Computed values

MnO in F-43m
functional: MS1
volume per atom: 14 Å³ per atom
observed: MnO (Fm-3m): volume 10.97 Å³/atom (diffraction)

Te2Se in R3m, pressure: 1.5 GPa
functional: r2SCAN+D3(BJ)
remark: without LO-TO splitting
top zone-centre optical mode: 209 cm⁻¹

VRuCo2 in P4/mmm
functional: HSE06
enthalpy of formation: 0.2 eV/atom

K3La3S3TeSe2 in Cm
functional: PBEsol
enthalpy of formation: -1.8 eV/atom

Ca2PdNiZn in Imm2, at 20 GPa
functional: HSE06
remark: without LO-TO splitting
top zone-centre optical mode: 297 cm⁻¹

TaRu4Al3 in P4/mmm
functional: SCAN
volume per atom: 14 Å³ per atom

Ga4Al2P3As3 in P-4m2
functional: r2SCAN
softest optical mode frequency at q = 0 (negative if unstable): 61.43 cm⁻¹
average electronic part of the relative permittivity: 9.387
polarization-averaged long-wavelength refractive index: 3.064

Cd4MgS4Se in R3m, biaxially strained by +1.6% in the (11-20) plane
functional: PBEsol
remark: doubtful
average electronic part of the relative permittivity: 6.206
polarization-averaged long-wavelength refractive index: 2.491

InS in Pnnm, biaxially strained by -1.2% in the (100) plane
functional: r2SCAN
longest center-to-vertex distance in the S coordination polyhedron: 2.547 angstrom
lattice strain Δd/d_0 of the (100) planes: 2.516 %

Hf2ZrTa3Cr6 in Cmmm
functional: PBEsol
net spin moment: 0.3 μB/atom

Y2ZrScP2 in Immm
functional: PET-OMAD-S (machine-learned potential)
softest optical mode frequency at q = 0 (negative if unstable): 130.4 cm⁻¹

Bi2S2Te in C2/m, uniaxial strain ∥ [100]: +1.5%, transverse dimensions constant
functional: r2SCAN+D3(BJ)
mean distance to the closest neighbouring atom: 2.847 angstrom
shortest S nearest-neighbour distance: 2.750 angstrom
longest center-to-vertex distance in the S coordination polyhedron: 2.769 angstrom